{"formula": "Cr₂PdC", "sg": "R3m, rhombohedral", "xc": "r²SCAN", "states at the Fermi level [per eV per atom]": 0.57}
{"formula": "La₃Ag₂Ga₃", "sg": "Cmcm, orthorhombic", "xc": "r²SCAN", "mean Bader basin volume (La) [Å³]": 24.7, "mean Bader basin volume (Ag) [Å³]": 24.8, "mean Bader basin volume (Ga) [Å³]": 25.1}
{"formula": "BaSr₄Mg", "sg": "P4/mmm, tetragonal", "xc": "r²SCAN", "field gradient Vzz (Ba) [×10²¹ V/m²]": -4.37, "field gradient's asymmetry (Ba)": 0.00, "quadrupole coupling size (Ba) [MHz]": 24.9, "highest NQR line (Ba) [MHz]": 12.5, "field gradient Vzz (Mg) [×10²¹ V/m²]": 0.20, "field gradient's asymmetry (Mg)": 0.00}
{"formula": "La₄Ti₅O₂S₁₂", "sg": "Amm2, orthorhombic", "xc": "r²SCAN", "electron effective mass [electron masses]": 3.70}
{"formula": "Ca₂Pt₄Ga₃Sn", "sg": "P4̄m2, tetragonal", "xc": "r²SCAN", "elastic constant (C11) [GPa]": 133, "elastic constant (C12) [GPa]": 92.8, "elastic constant (C13) [GPa]": 110, "elastic constant (C33) [GPa]": 171, "elastic constant (C44) [GPa]": 40.6, "elastic constant (C66) [GPa]": 35.8}
{"formula": "Cs₄SrSn₃Te₉", "sg": "R3, rhombohedral", "xc": "r²SCAN+rVV10", "computed band gap [eV]": 1.50}
{"formula": "double perovskite Ba₂ZnOsO₆", "xc": "r²SCAN", "unscreened plasma energy of free electrons [eV]": 1.49, "lowest plasmon [eV]": 0.77, "width of clear window above plasmon [eV]": 1.68, "sunlight absorbed by an opaque piece [%]": 79, "daylight through a 10 nm film [%]": 83, "mean interband ε2 from 800 to 2500 nm": 0.17}
{"formula": "ordered YTe₀.₂Se₀.₈", "sg": "C2/m, monoclinic", "xc": "r²SCAN+rVV10", "reflectance (450 nm) [%]": 16, "reflectance (550 nm) [%]": 48, "reflectance (633 nm) [%]": 66, "reflectance (650 nm) [%]": 69}
{"formula": "LaZn3P3", "sg": "P63/mmc", "xc": "HSE", "computed least direct gap [eV]": 1.76, "computed band gap with spin-orbit coupling [eV]": 0.63, "experiment": "band gap = 0.4 eV (hexagonal ScAl3C3-type, powder, UV-Vis diffuse reflectance)"}
{"formula": "BaCa2MoN4", "sg": "Pmn21", "xc": "r²SCAN", "energy above hull [meV/atom]": 58, "cohesive energy [eV/atom]": 5.01, "density [g/cm³]": 4.18}
{"formula": "K3PuO4", "sg": "Cmmm", "xc": "r²SCAN", "sizes of spin moments (with spin-orbit coupling, Pu) [μB]": 2.49}
{"formula": "MgInSi", "sg": "P21/m", "xc": "r²SCAN", "mean Bader basin volume (Mg) [Å³]": 7.0, "mean Bader basin volume (In) [Å³]": 30.9, "mean Bader basin volume (Si) [Å³]": 28.0}